Calculated properties

| formula | symmetry | system | method | result | measured |
|---|---|---|---|---|---|
| Zr4Pt2C | Fd-3m | (110) surface | r2SCAN | work function Φ 3.53 eV | - |
| Hf2MoC3 | P-3m1 | interstitial C | r2SCAN | C binding energy (one added atom) -2.98 eV; lattice volume expansion due to a single carbon interstitial 12.2 Å^3; total magnetic moment of the cell with one extra C atom relative to the pristine cell 0.00 Bohr magnetons | - |
| Ni8Si2P (201) surface | C2/m, no. 12 | no spin | r2SCAN | work function Φ 4.57 eV | - |
| K4HfTe4 (potassium hafnium telluride) | P42/nmc, no. 137 | - | r2SCAN+rVV10 | net magnetization 0.00 μB/atom | - |
| Ba2Sc2O5 (barium scandium oxide) | C2/m, no. 12 | - | r2SCAN | heat of formation -3.38 eV/atom | - |
| Ce2ThO6 (cerium thorium oxide) | Immm, no. 71 | - | derived from HSE06, and from the study of self-trapping (r2SCAN, with the carrier's self-interaction removed) | calculated Eg − STH level depth 2.76 eV | - |
| orthorhombic CaTiO3 | - | - | r2SCAN+U | shear modulus 113 GPa; elastic modulus (E) 282 GPa | shear modulus = 106 GPa (ultrasonic interferometry) |
| Y18Cu6GeSi5S42 | R3 | - | r2SCANh | heat of formation -1.80 eV/atom | - |
| Ga2SiS | I-42d, no. 122 | - | an optimally tuned hybrid (PBE-based, with a spin-orbit correction) | excess of the minimum direct energy gap over Eg as predicted by the optimally tuned hybrid 0.17 eV | - |
| SrCa(CO3)2 (010) surface | Pmc21, no. 26 | - | r2SCAN | surface energy γ 0.78 J m-2 | - |
| NbCuGe (niobium copper germanide) | P4/nmm, no. 129 | (111)-oriented surface | the study of adsorption in HSE06 (starting from r2SCAN's structures) | ΔE_H* (HSE06) -0.701 eV; CO adsorption energy (HSE06) -1.31 eV; ΔE_ads(H) − ΔE_ads(CO) (HSE06) 0.61 eV | - |
| Sn6GeO8 | F-43m | (110) surface | r2SCAN+rVV10 | electron affinity χ from a semilocal functional 3.47 eV; E_vac − E_VBM (semilocal DFT) 5.12 eV | - |
| UZrC2 | R-3m | - | PBEsol | shear modulus 116 GPa; elastic modulus (E) 296 GPa | - |
| SrGe4O9 | P321 | interstitial Cu | r2SCAN | lattice volume expansion due to a single copper interstitial 12.2 Å^3; total magnetic moment of the cell with one extra Cu atom relative to the pristine cell 0.00 Bohr magnetons | - |
| Sc4HfN5 (scandium hafnium nitride) | Immm, no. 71 | point defect He_i | r2SCAN | He binding energy (one added atom) -3.48 eV; lattice volume expansion due to a single helium interstitial 5.0 Å^3; total magnetic moment of the cell with one extra He atom relative to the pristine cell 0.00 Bohr magnetons | - |
| Ta2V3Ge (tantalum vanadium germanide) | P63/mmc, no. 194 | (11-20)-oriented surface, slab: large | BEEF-vdW, on RPBE's structures | BEEF-vdW adsorption energy of CO -2.62 eV | - |